DFT results

Formula & Space group & Case & Method & Remark & Result & measured \\
\hline
AsSb2Se4 & R-3m & - & r2SCAN+SOC & doubtful: it includes the strain energy of another functional's geometry & energy of formation -0.1 eV/atom & - \\
AlGaO3 & C2/c, monoclinic & -0.8% biaxial strain parallel to (001) & HSE06 & - & calculated smallest direct gap 5.133 eV & AlGaO3 (alloy, R-3c): band gap = 6.45 eV (film, XPS energy-loss onset) \\
CaWF6 & Fm-3m, cubic & - & MS1 & doubtful: it includes the strain energy of another functional's geometry & energy of formation -2.8 eV/atom & - \\
NdSb2O4Cl & P4/mmm & - & HSE06 & doubtful & calculated band gap 1.5 eV & - \\